First-principles data

hybrid DFT (HSE06) run on Sc6CuAuIn4 (space group I4/mmm), +3% biaxial strain in the (001) plane finished: theoretical band gap = 0.00 eV
rVV10 run on vanadium diselenide (space group R3m), at 2 GPa (remark: without LO-TO splitting) finished: highest Γ-point phonon frequency = 322 cm⁻¹
DFT (r2SCAN) run on BaCaSn3O8 (space group Cm) finished: ρ = 5.625 g/cc, average nearest-neighbor distance = 2.115 Å, unit-cell edge length a = 11.86 Å, unit-cell edge length b = 6.459 Å, unit-cell edge length c = 5.424 Å, conventional unit cell angle β = 110.0 deg
PBE0 run on Ag4SiGeSe6 (space group Cm) finished: volume = 25.4 Å^3/atom
DFT (r2SCAN) run on Pd4La2CaSrAs4 (space group C2/m) finished: E_f = -1.26 eV/atom
DFT (r2SCAN) run on AgRu7 (space group P4/mmm) finished: electronic DOS in a window of about ±0.2 eV centered on the Fermi energy = 0.990 states/eV per atom
hybrid DFT (HSE06) run on ZnAg2SiS3Se (space group Cm) finished: theoretical band gap = 1.99 eV
DFT (r2SCAN) run on Rb3BAs2 (space group C2/c) finished: theoretical Eg (direct) = 2.048 eV
HSEsol+SOC run on RuY (space group Pm-3m) finished: elastic constant C44 = 44.62 GPa, Poisson's ratio from the Hill-averaged bulk and shear moduli = 0.306, isotropic aggregate VP = 4.960 km s⁻¹, S-wave velocity of the polycrystalline material = 2.621 km s⁻¹, elastic-constant Debye temperature TD = 328.0 K
HSE12s run on PtLaGe3 (space group I4mm) finished: electronic DOS in a window of about ±0.2 eV centered on the Fermi energy = 0.201 states/eV per atom, G_VRH = 45.46 GPa, E_Hill = 119.6 GPa, elastic constant C11 = 155.6 GPa, elastic constant C12 = 96.33 GPa, elastic constant C13 = 74.24 GPa
vdW-DF3-opt1 run on Li2ScGaSe4 (space group I-4) finished: theoretical band gap = 2.06 eV
DFT-PBEsol run on ScLiRb2F6 (space group Fm-3m) finished: wavenumber of the lowest-lying optical phonon at the Brillouin zone centre (negative if imaginary) = 98.21 cm⁻¹
DD-r2SCANH run on Zn3CdS3Te (space group P3m1), ε_[1-100] = -0.75%, uniaxial finished: theoretical band gap = 1.52 eV
rVV10 run on TiHf2Se6 (space group R-3) (remark: doubtful: the gap is so narrow that the bands may be crossed or inverted) finished: theoretical band gap = 0.05 eV
AM05 run on CuBeP (space group F-43m) finished: hole effective mass mh* harmonically averaged over directions = 0.255 m0
MACE-MPA-0 (machine-learned potential) run on beta-cristobalite silica (space group I-42d), -0.8% biaxial strain parallel to (001) finished: volume = 15.6 Å^3/atom; vs measured: unstrained SiO2 (P3221): volume = 12.56 Å³/atom (diffraction)
rVV10 run on Nb2Ti2SeS (space group Imma) finished: electronic DOS in a window of about ±0.4 eV centered on the Fermi energy = 0.670 states/eV per atom, G_VRH = 42.50 GPa, E_Hill = 105.5 GPa, highest zone-center phonon frequency of the computed cell = 312.0 cm⁻¹, enthalpy of mixing ΔH_mix from the P4/nmm end members TiNbSe and TiNbS = 3.899 meV per atom, Poisson's ratio from the Hill-averaged bulk and shear moduli = 0.242
hybrid DFT (HSE06) run on Pb2HgMgAs3P (space group P1) finished: volume = 28.8 Å^3/atom
DFT-PBEsol run on LuNbO4 (space group Pban) (remark: without LO-TO splitting) finished: highest Γ-point phonon frequency = 770 cm⁻¹
DFT-PBEsol run on ZrInCuSe3 (space group P2_1/m) finished: E_f = -0.81 eV/atom
MS-B86bl run on scheelite lanthanum niobate finished: theoretical Eg (direct) = 4.544 eV; vs measured: LaNbO4 (monoclinic fergusonite, C2/c): band gap = 4.35 eV (powder, UV-vis diffuse reflectance)
DFT (LDA) run on CoIrZrMg (space group F-43m) (remark: without LO-TO splitting) finished: highest Γ-point phonon frequency = 334 cm⁻¹
MACE-MPA-0 (machine-learned potential) run on RuCo8 (space group I4/mmm) finished: E_f = 0.08 eV/atom
WC run on GaTi (space group Pnma) (remark: doubtful: it includes the strain energy of another functional's geometry) finished: relative total energy (P4/mmm phase taken as zero) = 43.86 meV per atom